First-principles data

[DFT (r2SCAN)] La4Os12Ir3As49 [R3]: average volume per atom = 18.7 Å3/atom
[DFT-PBEsol] Ta3Sn [Pm-3n]: average volume per atom = 18.2 Å3/atom [experiment: volume = 18.36 Å³/atom (diffraction)]
[the study of adsorption in HSE06 (starting from r²SCAN's structures)] Ga7AlO12 [P-1], (110) surface: OH adsorption energy (HSE06) = 2.30 eV
[r²SCAN+rVV10] AgHg4Cd6InTe6Se6 [P1], NSP calculation: ΔHf = -0.43 eV atom⁻¹
[RPBE] Ca5Te3 [I4/mmm], compare: mixture: V0 (RPBE) = 38.40 Å3/atom, RPBE formation energy = -1.132 eV atom⁻¹, largest atomic magnetic moment calculated with the RPBE functional = 0.00 Bohr magnetons
[HSE06+D3] indium monoselenide [R3m]: computed direct gap Eg^dir = 1.13 eV, computed band gap including spin-orbit coupling = 1.10 eV, mass density = 5.72 g/cm3, E_compound − E_competing phases = 7 meV/atom [experiment: smallest direct gap = 1.35 eV (rhombohedral), band gap = 1.32 eV (rhombohedral, indirect), density = 5.53 g/cm³ (rhombohedral)]
[DFT (r2SCAN)] Sc5As4Se [R3m]: ΔHf = -1.65 eV atom⁻¹
[DFT (r2SCAN)] Ir2ZrAl [P4/mmm]: mass density = 13.22 g/cm3, cohesive energy per atom = 6.83 eV atom⁻¹, DOS at the Fermi level = 0.279 per eV per atom
[r²SCAN+U+rVV10] CaNi4O8 [R-3m], (01-15) surface (remark: may be polar): surface energy per unit area = 1.09 J m⁻²
[DFT (r2SCAN)] NdMg2SbO6 [R-3], (2-1-16) surface (remark: 4f levels left out): ionization energy = 5.40 eV
[hybrid DFT (HSE06)] MgBe2(PO4)2 [P21/c]: computed energy gap = 7.89 eV
[hybrid DFT (HSE06)] gallium tantalate [I41md]: computed direct gap Eg^dir = 4.07 eV, mass density = 8.04 g/cm3, E_compound − E_competing phases = 45 meV/atom
[DFT (r2SCAN)] SrTi3O7 [P21/m]: self-trapped hole level depth = 1.77 eV, hole self-trapping energy = 0.61 eV
[hybrid DFT (HSE06)] Sc2MoO6 [P2/c]: computed energy gap = 3.86 eV
[DFT (r2SCAN)] AgCu2O4 [C2/m]: bulk modulus K = 116 GPa
[DFT (r2SCAN)] indium(III) selenide [Cmc21]: computed direct gap Eg^dir = 1.23 eV [experiment: In2Se3 (phase not stated): smallest direct gap = 1.42 eV (direct)]
[hybrid DFT (HSE06)] Mg3AsN [Cmcm]: computed energy gap = 0.00 eV
[r²SCAN+rVV10] SrNb2Se4 [Pbcn], (100) surface: surface energy per unit area = 0.86 J m⁻²
[DFT (r2SCAN)] Ni9ZnGa2 [P4/mmm]: shear modulus = 86 GPa, Young's modulus = 225 GPa
[DFT (r2SCAN)] Sr3Ni2In3 [C2/m]: bulk modulus K = 39 GPa
[RPBE] Ni2Pt2As5 [P-6m2], (0001) surface: H adsorption energy (RPBE) = 0.02 eV
[r²SCAN+rVV10] KGaS2 [I-42d]: average volume per atom = 24.6 Å3/atom
[DFT (r2SCAN)] Nb12N13 [I-4m2]: mass density = 8.03 g/cm3, E_compound − E_competing phases = 30 meV/atom, cohesive energy per atom = 6.86 eV atom⁻¹, DOS at the Fermi level = 0.22 per eV per atom
[hybrid DFT (HSE06)] Zr(TeO3)2 [P21/c]: computed direct gap Eg^dir = 4.99 eV